Calculated properties

CaMn2Sb2 (space group P-3m1) was studied in GGA-PBE, where its max. atomic spin moment ms equals 3.585 Bohr magnetons. In the lab, it shows an ordered moment of 2.8 μB (trigonal CaAl2Si2-type, for Mn, neutron diffraction). Within GW (G₀W₀@PBEsol), AlNbO4 (space group P-4m2) is found to have a calculated direct band gap of 3.697 eV. PbSn2O3 (space group P4/nmm) was studied in PBE0@PBE, where its calculated direct band gap equals 2.697 eV. InAl2N2As (space group I-4m2) was studied in PET-OMAD-S (machine-learned potential), where its mean atomic volume equals 15.6 Å³ per atom. Cd2PbP2 (space group P-4m2) (using the Mg2PbP2 cell parameters) was studied in PET-MAD-S 1.6 (machine-learned potential), where its stiffness matrix element C44 equals 4.74 GPa. ZrSnTe (space group P4/nmm) was studied in LDA, where its Hill shear modulus equals 64.45 GPa, its VRH Young's modulus equals 158.5 GPa, its stiffness matrix element C11 equals 164.0 GPa, its stiffness matrix element C12 equals 75.38 GPa, its stiffness matrix element C13 equals 51.64 GPa and its stiffness matrix element C33 equals 192.8 GPa. Sr2AlTaO6 (space group P4/mmm) was studied in GGA-PBE (remark: doubtful: it includes the strain energy of another functional's geometry), where its formation energy from the elements equals -3.02 eV atom⁻¹. Al2PAs (space group P3m1) was studied in GLLB-SC, where its mh* (harmonic average over directions) equals 0.388 m₀.